Simulation summary

Q: What does r2SCAN, of the electrons alone, at long wavelengths give for Al4CuO8H3 (space group No. 166)?
A: The n_max − n_min is 0.074 and the n is 1.887.

Q: What does r2SCAN meta-GGA give for Pd4AgO5 (space group No. 84)?
A: The E_f is -0.51 eV/atom.

Task: estimate the DFT-LDA result for the Hg2MgEr(211) surface (space group No. 225).
Answer: specific surface energy 1.23 J/m^2

Q: What does Boltzmann equation in r2SCAN, with Ca's mass set to 300 give for CaHfO3 (space group R-3) (temperature: 300, mass of: Ca, mass: 300.0)?
A: The relative coherence contribution to the lattice thermal conductivity at room temperature (BTE, r2SCAN, one element's mass changed) is 3.10 %, the Γ_4ph/Γ_total of heat-carrying phonons at room temperature (r2SCAN, BTE, mass of one element changed) is 4.9 %, the phonon MFP at 50% κL accumulation at room temperature from the r2SCAN BTE with the atomic mass of one element modified is 105.3 nm, the κL along a at room temperature (BTE, r2SCAN, one element's mass modified) is 6.91 W/mK, the κL along b at room temperature (r2SCAN, phonon BTE, modified mass for one element) is 6.91 W/mK and the lattice thermal conductivity along the c axis at room temperature (BTE, r2SCAN, one element's mass modified) is 6.35 W/mK.

Task: estimate the strained cells' stresses (r2SCAN+rVV10) result for ordered Cd0.75Zn0.25Se (space group No. 215).
Answer: input longitudinal modulus for the AMSET calculation 80 GPa

Task: estimate the r2SCAN+rVV10 result for HfBiSbO4S (space group No. 14).
Answer: electron density-of-states effective mass 0.35 m₀, hole DOS mass 3.74 m₀, closest approach in energy of the next band to the lowest conduction band in the vicinity of the CBM 0.25 eV, m*e along the lightest axis 0.25 m₀, heaviest principal electron mass 0.87 m₀ and abs(Ec↑ − Ec↓) 0.00 eV

Task: estimate the r2SCAN+rVV10 result for the RuAsTe(100) surface (space group No. 14).
Answer: specific surface energy 0.94 J/m^2

Task: estimate the HSE06 hybrid DFT result for Al2Si7C7N2 (space group No. 36).
Answer: calculated electronic band gap 3.32 eV

Task: estimate the Boltzmann equation in the hybrid HSE06 result for GeO2 (space group No. 15) (temperature: 300).
Answer: average phonon broadening relative to mode frequency at room temperature from the BTE with the HSE06 hybrid functional 6.20 % and ratio of coherences' conductivity κC to total lattice thermal conductivity at room temperature (Boltzmann equation, HSE06) 54.00 %

Task: estimate the r2SCAN meta-GGA result for calcite-type GaBO3 (space group R-3c) (temperature: 300).
Answer: κph ∥ c (300 K, BTE, r2SCAN) 17.47 W/mK and r2SCAN gain in phonon thermal conductivity at room temperature with all elements monoisotopic 2.0 %

Task: estimate the DD-RSH-CAM with spin-orbit coupling result for SnGe2N4 (space group No. 166).
Answer: calculated electronic band gap 3.44 eV

Q: What does r2SCANh give for BiSbB6O12 (space group No. 3) (remark: without LO-TO splitting)?
A: The top zone-centre optical mode is 1511 cm^-1.

Task: estimate the r2SCAN with independent particles and HSE06's gap, at 589 nm result for Sb4B2O9 (space group No. 4) (gap: HSE06, wavelength: 589, thickness: 500).
Answer: n at 589 nm (for ħω < direct Eg) 1.71 and birefringence at 589 nm (if below the direct band gap) 0.178

Q: What does r2SCAN meta-GGA give for WTiMgO6 (space group No. 146)?
A: The E_f is -2.78 eV/atom.

Q: What does r2SCAN meta-GGA give for GaN (space group No. 160)?
A: The E_f is -0.63 eV/atom.
As measured, GaN (P63mc) has a formation enthalpy of -130 kJ/mol, or -0.67 eV per atom (a quantity whose measured values have been debated).

Q: What does linear response in PBEsol give for Nb2Ti (space group No. 164)?
A: The electron-phonon mass enhancement parameter λ is 1.25.